Q: What does r2SCAN+rVV10 give for a trigonal HgAs$_{2}$O$_{6}$(10$\bar{1}$2) slab [P$\bar{3}$1m]?
A: The ionization potential is 7.62 eV.

Task: estimate the VASP (PBEsol with hybrid band edges) result for Nb-doped MoS$_{2}$ (10^20.7 cm⁻³) grown at 700 °C with an anion share of 0.6.
Answer: log10 of the holes per cm³ 20.70, acceptor level 0.177 eV and supersaturation 0.440 eV

Q: What does r2SCAN give for the (001) surface of AcTcSi [P4/nmm]?
A: The surface energy is 0.34 J/m2.

Task: estimate the r2SCAN result for MoMnP [Pnma].
Answer: density 7.92 g/cm³, cohesive energy 4.59 eV/atom and states at Fermi level 0.445 per eV per atom

Task: estimate the r2SCAN result for tetragonal niobium sulfide NbS [P4/nmm].
Answer: volume 15.9 Å³/atom
Experimentally, NbS (P-6m2) has a volume of 15.55 Å³/atom (diffraction).

Q: What does RPBE give for the (114) surface of La3Au4Ge4 [Immm]?
A: The adsorption energy of H by RPBE is -0.13 eV.

Task: estimate the r2SCAN result for hexagonal Ru-Ir compound RuIr$_{2}$ [P6$_{3}$/mmc].
Answer: magnetic moment 0.00 μB/atom

Task: estimate the r2SCAN result for orthorhombic lithium magnesium oxide Li$_{2}$MgO$_{2}$ [I2$_{1}$2$_{1}$2$_{1}$].
Answer: volume 9.9 Å³/atom

Q: What does our DFT code (PBEsol) give for Si: the Si(001) surface with 1 Cl, 1 P, 1 Si and 2 H added, structure 59d593?
A: The energy from the start is -3.70 eV.

Task: estimate the r2SCAN result for the (101) surface of Au2Hg2Pb [I4/mmm] (remark: perhaps lowered by a distortion).
Answer: surface energy 0.37 J/m2

Task: estimate the r2SCAN result for orthorhombic RuRh$_{5}$AsP$_{2}$ [Imm2].
Answer: magnetic moment 0.00 μB/atom

Task: estimate the r2SCAN result for NbPtAu [P4/nmm].
Answer: formation energy -0.44 eV/atom

Task: estimate the DFT code (r2SCAN, Freysoldt) result for threefold-coordinated oxygen vacancy in a 5 nm HfO$_{2}$ film on 3 nm of SiO$_{2}$.
Answer: binding energy 0.000 eV, memory window 4.61 V, log10 of the retention time in s 5.86 and log10 of the erase time in s -0.694

Task: estimate the PBE result for trigonal Ba-La-Y compound BaLa$_{4}$Y$_{5}$ [P$\bar{3}$m1].
Answer: magnetic moment 0.00 μB/atom

Q: What does r2SCAN+rVV10 give for orthorhombic BC$_{2}$N [Amm2]?
A: The magnetic moment is 0.00 μB/atom.

Q: What does r2SCAN+rVV10 give for orthorhombic FeIBr [P222$_{1}$]?
A: The exfoliation energy is 12.5 meV/Å² and the exfoliation energy without the dispersion term is 2.6 meV/Å².

Q: What does r2SCAN give for orthorhombic Cu$_{3}$BrCl$_{2}$ [Imm2]?
A: The magnetic moment is 0.00 μB/atom.

Task: estimate the r2SCAN+rVV10 result for monoclinic PbZrSi$_{2}$O$_{8}$ [P2/c].
Answer: volume 11.2 Å³/atom

Q: What does r2SCAN give for trigonal Mg$_{3}$Bi$_{2}$?
A: The magnetic moment is 0.00 μB/atom.

Q: What does r2SCAN give for RbNaCO3 [P63/mmc]?
A: The magnetic moment is 0.00 μB/atom.

Q: What does B3LYP-D3(BJ) saddle energies with OrbMol vibrations in transition-state theory give for B(iPr)(N(C)CC(F)(F)F)2, 450 °C?
A: The log10 of the selectivity for oxide is 3.18.

Q: What does r2SCAN give for a monoclinic IrPS(010) slab [P2$_{1}$/c]?
A: The surface energy is 1.38 J/m2.

Task: estimate the DFT code (LDA) result for the Ti electrode separated from the Si(110) substrate by 2 AlP planes.
Answer: electron barrier 1.12 eV, log10 of the density of mid-gap states 13.68 per eV and cm² and work of separation 2.37 J/m²

Task: estimate the r2SCAN+rVV10 result for tetragonal calcium tin arsenide CaSnAs$_{2}$ [I4/mcm].
Answer: density 5.36 g/cm³, energy above competing phases 51 meV/atom and cohesive energy 3.63 eV/atom